Simulation summary

Formula & Symmetry & Case & Theory & Remark & Result & observed \\
\hline
Lu2MgTe4 & Fd-3m & - & r²SCAN+rVV10 & - & net magnetic moment μ 0.00 μB/atom & - \\
silver cadmium oxide Ag$_{2}$CdO$_{4}$ & I4$_{1}$/a & - & r2SCAN & - & net magnetic moment μ 0.00 μB/atom & - \\
potassium copper niobium sulfide KCu$_{2}$NbS$_{4}$ & Ama2 & - & r2SCAN & - & calculated density 3.40 g/cm^3; energy relative to competing phases -8 meV atom⁻¹; cohesive energy 4.35 eV/atom & - \\
hafnium mercury nitride Hf$_{3}$HgN & Cmcm & neutral N vacancy defect (v$_{N}$), N-rich & r2SCAN & - & defect formation enthalpy ΔH$_{f}$ 4.81 eV & - \\
Se$_{5}$SiTh$_{5}$ & C2/m & - & r2SCAN & - & enthalpy of formation -1.69 eV/atom & - \\
intermetallic CrMn$_{8}$Ni$_{9}$Al$_{18}$ & C2/m & - & r2SCAN & - & cell volume per atom 12.7 Å³/atom & - \\
YAu3 & Pmmn & - & r2SCAN & - & net magnetic moment μ 0.00 μB/atom & - \\
intermetallic FeRh$_{6}$In$_{3}$ & P2$_{1}$/m & - & r2SCAN & - & elastic shear modulus 53 GPa; Young's modulus E 146 GPa & - \\
CaAuGe & Pnma & - & r2SCAN & - & cell volume per atom 21.0 Å³/atom & volume = 20.76 Å³/atom (diffraction) \\
ruthenium aluminum germanide Ru$_{3}$Al$_{2}$Ge$_{4}$ & Cmcm & - & r2SCAN & - & elastic shear modulus 78 GPa; Young's modulus E 204 GPa & - \\
intermetallic CuIn (210) & Pnma & - & RPBE & relaxed again to a volume 9% larger than its try's & RPBE adsorption energy of CO -0.35 eV; RPBE adsorption energy of COOH 0.05 eV; E$_{ads}$(CO) − E$_{ads}$(COOH) (RPBE) -0.40 eV & - \\
GeSnTe$_{3}$ & P$\bar{3}$1m & neutral Te vacancy defect (v$_{Te}$), Te-rich & r²SCAN+rVV10 & - & defect formation enthalpy ΔH$_{f}$ 0.95 eV & - \\